Task: estimate the LDA result for MoO9W2 in P4/mmm (at 8 gigapascals).
Answer: density of states within about 0.4 eV of the Fermi level 0.219 states/eV per atom

Q: What does PBEsol give for Ag3Al4La2Pd3 in Amm2?
A: The density of states within about 0.4 eV of the Fermi level is 0.543 states/eV per atom.

Task: estimate the PBEsol+U result for Al7Au3La in R-3c.
Answer: density of states within about 0.4 eV of the Fermi level 0.207 states/eV per atom

Task: estimate the revPBE result for C2HfZr in P4/mmm.
Answer: density of states within about 0.4 eV of the Fermi level 0.151 states/eV per atom

Task: estimate the r2SCAN result for Au3CuSn4 in Pmma (+3% uniaxial strain along [001], other dimensions held).
Answer: density of states within about 0.4 eV of the Fermi level 0.354 states/eV per atom

Q: What does PBEsol give for MnCo2 in P-3m1?
A: The density of states within about 0.4 eV of the Fermi level is 1.610 states/eV per atom.

Task: estimate the PBEsol result for dicalcium ruthenate in Cmce.
Answer: density of states within about 0.4 eV of the Fermi level 0.406 states/eV per atom, spin polarisation near the Fermi level -12.85 % and largest spin moment on one atom 0.629 μB
Experimentally, Ca2RuO4 (S-Pbca (insulating)) has an ordered moment of 1.3 μB (for Ru, neutron powder diffraction).

Q: What does PW91 give for Hf5N6Ta in P2/m?
A: The density of states within about 0.4 eV of the Fermi level is 0.305 states/eV per atom.

Task: estimate the PBE result for L12 Fe3Pd (spin-polarized, FM).
Answer: density of states within about 0.4 eV of the Fermi level 1.088 states/eV per atom, spin polarisation near the Fermi level -65.35 % and largest spin moment on one atom 2.729 μB

Q: What does LDA give for NbS8Ti2V in Pmmm (sheared by +3% between the [010] and [100] axes)?
A: The density of states within about 0.4 eV of the Fermi level is 0.521 states/eV per atom and the largest spin moment on one atom is 0.000 μB.

Task: estimate the PBE+D3(BJ) result for Nb3Se8Ta in P2/m.
Answer: density of states within about 0.4 eV of the Fermi level 0.515 states/eV per atom

Task: estimate the PBE result for CuLaO4Y in Aem2 (under biaxial strain of +1.2% in the (010) plane).
Answer: density of states within about 0.4 eV of the Fermi level 0.155 states/eV per atom, energy relative to the unstrained cell 2.380 meV/atom and mean in-plane stress, positive in tension 2.579 GPa

Task: estimate the r2SCAN result for Al2C4Nb3Ti3 in P3m1 (under biaxial strain of +1.5% in the (0001) plane).
Answer: density of states within about 0.4 eV of the Fermi level 0.312 states/eV per atom

Task: estimate the PBE result for HfNi3Zr2 in Amm2 ([100] axis strained uniaxially by +2.4%).
Answer: density of states within about 0.4 eV of the Fermi level 0.798 states/eV per atom, energy relative to the unstrained cell 3.233 meV/atom and uniaxial stress, positive in tension 2.469 GPa

Task: estimate the r²SCAN+rVV10 result for CaMn2Pb2 in I4/mmm (spins alternating (110) planes).
Answer: density of states within about 0.4 eV of the Fermi level 0.472 states/eV per atom and largest spin moment on one atom 4.068 μB

Q: What does PBE give for CdIn4MgTe8 in F-43m?
A: The density of states within about 0.4 eV of the Fermi level is 0.118 states/eV per atom.

Q: What does rSCAN give for Zr3Ta3Mo2Si4 in Amm2 (+3.6% shear strain between [100] and [001])?
A: The density of states within about 0.4 eV of the Fermi level is 0.612 states/eV per atom.

Q: What does PBEsol give for Hf3Mo3N8Nb2 in Pm ([100] axis strained uniaxially by +1.5%)?
A: The density of states within about 0.4 eV of the Fermi level is 0.391 states/eV per atom, the energy relative to the unstrained cell is 2.610 meV/atom and the uniaxial stress, positive in tension is 5.368 GPa.

Q: What does PBEsol give for Ge6Si5Ta in P-4m2?
A: The density of states within about 0.4 eV of the Fermi level is 0.324 states/eV per atom.

Task: estimate the WC result for Ba2Hg3O14Pd7 in C2/m ([001] axis strained uniaxially by +2.4%).
Answer: density of states within about 0.4 eV of the Fermi level 0.196 states/eV per atom

Task: estimate the PBEsol result for C7Si6Ta in R3m.
Answer: density of states within about 0.4 eV of the Fermi level 0.160 states/eV per atom

Task: estimate the LDA result for ZrTa7C8 in P2/m.
Answer: density of states within about 0.4 eV of the Fermi level 0.319 states/eV per atom

Q: What does PBE give for FeNiSiV in I-4m2?
A: The density of states within about 0.4 eV of the Fermi level is 0.996 states/eV per atom and the largest spin moment on one atom is 1.173 μB.

Task: estimate the WC result for CoMnS4V in Imma.
Answer: density of states within about 0.4 eV of the Fermi level 0.592 states/eV per atom, spin polarisation near the Fermi level 19.96 % and largest spin moment on one atom 3.670 μB